Computed values

SevenNet-l3i5 (machine-learned potential) run on tetragonal MgAg2SnSe4 (P-42m, #111) finished: average volume per atom = 28.4 Å³ per atom
r²SCAN run on monoclinic Cu2BeSiS3Se (Cm, #8) finished: average volume per atom = 17.3 Å³ per atom
SOGGA run on orthorhombic Eu2Au4ZnGaIn2 (C222, #21) finished: average volume per atom = 21.4 Å³ per atom
HSE06 run on tetragonal Cu2CdI4 (I-42m, #121) finished: average volume per atom = 34.4 Å³ per atom
r²SCAN run on Ga7NP6 (I-4m2) finished: average volume per atom = 18.8 Å³ per atom
PBEsol run on rhombohedral Hg4STe3 (R3m, #160) finished: average volume per atom = 32.1 Å³ per atom
PBEsol run on KAlTe2 (C2) finished: average volume per atom = 41.3 Å³ per atom
PET-OMat-S (machine-learned potential) run on monoclinic LaMgNi2Ga2 (C2/m, #12) finished: average volume per atom = 18.3 Å³ per atom
PET-MAD-S 1.6 (machine-learned potential) run on LiHg2TlSe3S (Cm) finished: average volume per atom = 27.6 Å³ per atom
HSE06 run on CaGeO3 (R-3) finished: average volume per atom = 11.6 Å³ per atom; vs experiment: CaGeO3 (Pnma): volume 10.32 Å³/atom (diffraction)
vdW-DF3-opt2 run on trigonal Sn7Ge3PbSi (P3m1, #156), at 4.5 GPa finished: average volume per atom = 29.0 Å³ per atom
HSE06 run on tetragonal Cd2AgAu5 (I4/mmm, #139) finished: average volume per atom = 18.1 Å³ per atom
PBEsol run on monoclinic Li2RbPSeS3 (Cm, #8) finished: average volume per atom = 22.6 Å³ per atom
GFN1-xTB (tight binding) run on tetragonal Pb3MgSe4 (P4/mmm, #123) finished: average volume per atom = 25.0 Å³ per atom
PBEsol run on cubic NiS (nickel sulphide) (Fm-3m, #225) finished: average volume per atom = 12.6 Å³ per atom; vs experiment: NiS (R3m): volume 13.96 Å³/atom (diffraction)
HSE06 run on monoclinic Ga2Al3O8 (C2/m, #12), -1% biaxial strain in the (010) plane finished: average volume per atom = 9.6 Å³ per atom
r²SCAN run on monoclinic CaP2O6 (calcium metaphosphate) (C2/m, #12) finished: average volume per atom = 13.4 Å³ per atom; vs experiment: CaP2O6 (Cc): volume 13.07 Å³/atom (296 K, diffraction)
r2SCAN+rVV10 run on CaNiZn4 (P-6m2) finished: average volume per atom = 16.1 Å³ per atom
optB88-vdW run on monoclinic Rb2Cd2SSe2 (C2/m, #12) finished: average volume per atom = 31.6 Å³ per atom
rVV10 run on beta-PbO (Pbcm) finished: average volume per atom = 20.0 Å³ per atom; vs experiment: volume 19.08 Å³/atom (diffraction)
r²SCAN run on orthorhombic Cd2HgS2Se (Imm2, #44) finished: average volume per atom = 26.7 Å³ per atom
LAK run on tolovkite (IrSbS) (P2_13, #198) finished: average volume per atom = 19.5 Å³ per atom; vs experiment: IrSbS (Pca21): volume 18.23 Å³/atom (diffraction)
PBEsol run on orthorhombic SrCu2Si2 (Fmmm, #69) finished: average volume per atom = 16.9 Å³ per atom; vs experiment: SrCu2Si2 (I4/mmm): volume 17.64 Å³/atom (diffraction)
rev-vdW-DF2 run on trigonal TiTa2WN4 (P3m1, #156) finished: average volume per atom = 10.4 Å³ per atom
mBEEF run on tetragonal LaZr2Ir2 (I4/mmm, #139), at 2 GPa finished: average volume per atom = 22.0 Å³ per atom
LDA run on Li2CdI4 (P-42m), -1.2% biaxial strain in the (001) plane finished: average volume per atom = 32.7 Å³ per atom
OFR2 run on tetragonal RuWO5 (I4mm, #107) finished: average volume per atom = 16.9 Å³ per atom
LDA run on orthorhombic PtCd3 (Pmmm, #47) finished: average volume per atom = 17.5 Å³ per atom
HISS run on orthorhombic CoPdNi4 (Cmmm, #65), +2.25% biaxial strain in the (001) plane (remark: doubtful: the cell isn't fully relaxed) finished: average volume per atom = 13.2 Å³ per atom
PBEsol run on C54-titanium disilicide, +1% biaxial strain in the (010) plane finished: average volume per atom = 14.0 Å³ per atom; vs experiment: unstrained TiSi2 (Fddd): volume 14.14 Å³/atom (diffraction)
r²SCAN run on orthorhombic BaPdBi2 (Cmcm, #63) finished: average volume per atom = 31.2 Å³ per atom
LDA run on B1 calcium monoselenide, +1% uniaxial strain along [111] finished: average volume per atom = 24.5 Å³ per atom